| Formula | Space group | Case | Theory | Remark | Result | measured |
|---|---|---|---|---|---|---|
| BaSbH | R3m | - | DFT (LDA) | - | formation energy -0.66 eV per atom | - |
| SrTiNiAs2 | I-4m2 | - | DFT-HSE06 | doubtful | calculated band gap 0.47 eV | - |
| Ag3InGa2S6 | C2/m, no. 12 | - | DFT-r2SCAN | - | mean distance from Ga to its 6 nearest neighbours 2.462 Å; mean distance from In to its 6 nearest neighbours 2.604 Å | - |
| NaRbKSb | F-43m, no. 216 | - | DFT-r2SCAN | - | calculated band gap 0.54 eV | - |
| HfTaIn4 | P4/mmm, no. 123 | -1% isotropic strain within the (001) plane | DFT-r2SCAN | without LO-TO splitting | highest zone-center phonon 169 cm⁻¹ | - |
| YTlGeCl6 | P312, no. 149 | - | SevenNet-l3i5 (machine-learned potential) | - | volume 32.7 Å³ per atom | - |
| chalcopyrite silver aluminum telluride | - | - | DFT-r2SCAN | - | volume 30.7 Å³ per atom | volume 29.31 Å³/atom (diffraction) |
| Ta5Hg | P4/mmm | - | TPSS | - | volume 18.5 Å³ per atom | - |